Calculated properties

crystal  symmetry  case  experiment  method  remark  result
Sm-Pd-Ga compound SmPd2Ga2  I4/mmm, #139  -  volume 18.52 Å³/atom (298 K, diffraction)  DFT-PBE  -  average volume per atom 20 Å³ per atom
TaVC2  R-3m  -  -  DFT (LDA)  -  average DOS within approximately ±0.2 eV of the Fermi level 0.392 states/eV per atom; average v_F 5.079 10⁵ m/s
Ta-Mo compound TaMo2  I4/mmm, #139  -  -  DFT-PBEsol  -  heat of formation -0.2 eV atom⁻¹
TaVN2  P-6  -  -  DFT-PBEsol  -  heat of formation -1.3 eV atom⁻¹
TiV2WN4 (titanium vanadium tungsten nitride)  Pmm2, #25  -  -  DFT-PBE  -  heat of formation -1.1 eV atom⁻¹
paraelectric LiNbO3  R-3c  -  -  DFT-r2SCAN  -  orientationally averaged effective hole mass (harmonic average) 1.776 m_0
Sr3Zr3In2N2 (strontium zirconium indium nitride)  P-4m2, #115  (001) plane strained biaxially by +1.2%  -  DFT-PBEsol  -  average DOS within approximately ±0.2 eV of the Fermi level 0.603 states/eV per atom; E_strain 3.095 meV atom⁻¹; average in-plane normal stress (+ tensile, − compressive) 1.830 GPa
As3Ga3InSb  Cm, #8  uniaxial strain ε = +1.5% along [001]  -  DFT-r2SCAN  -  maximum distance from As to its first-shell neighbors 2.632 Å; average strain perpendicular to the loading direction -0.343 %
L12 Fe3Pt  -  -  a = 3.727 Å  DFT-PBEsol  -  lattice constant a 3.687 Å; density 12.01 g/cm^3; average distance from each atom to its closest neighbor 2.607 Å; shortest Fe–X distance (X in the first shell) 2.607 Å; maximum distance from Fe to its first-shell neighbors 2.607 Å
Ba2TiNbO6 (barium titanium niobium oxide)  P4/mmm, #123  cell parameters taken from Sr2TiNbO6  -  DFT-r2SCAN  -  average DOS within approximately ±0.2 eV of the Fermi level 0.194 states/eV per atom
gallium(III) nitride  -  sheet  -  revPBE+D3  -  ionization potential 5.1 eV
zirconium orthosilicate  Cmmm, #65  -  -  DFT-PBE  -  average electron effective mass 0.57 m_0
W-Co-Pt-Ni compound WCoPtNi  Pmmm, #47  -  -  rev-vdW-DF2  doubtful: it includes the strain energy of another functional's geometry  heat of formation 0.0 eV atom⁻¹
Nb3VB4 (niobium vanadium boride)  Pm, #6  -  -  PET-OMat-S (machine-learned potential)  -  wavenumber of the lowest-lying optical phonon at the Brillouin zone centre (negative if imaginary) 205.9 1/cm
Bi2Ge2STe4  Cm, #8  -  -  WC  doubtful: the gap is so narrow that the bands may be inverted  average electron effective mass 0.11 m_0
Na3WN3 (sodium tungsten nitride)  Cc, #9  (010) plane strained biaxially by +1%  -  DFT-PBE  doubtful  orientationally averaged effective hole mass (harmonic average) 3.355 m_0